Calculated properties

r²SCAN run on W3Mo3Ta2 (space group Pmmm), 1/1 superlattice finished: volume per atom = 16.3 Å3/atom
r²SCAN run on USbSe (space group P4/nmm) finished: volume per atom = 26.4 Å3/atom [measured: volume = 25.20 Å³/atom (diffraction)]
MACE-MPA-0 (machine-learned potential) run on Zn4SeTe3 (space group R3m) finished: volume per atom = 28.3 Å3/atom
EAM (force field) run on Co8NiPd (space group Pmmm), 1 + 1 superlattice finished: volume per atom = 11.6 Å3/atom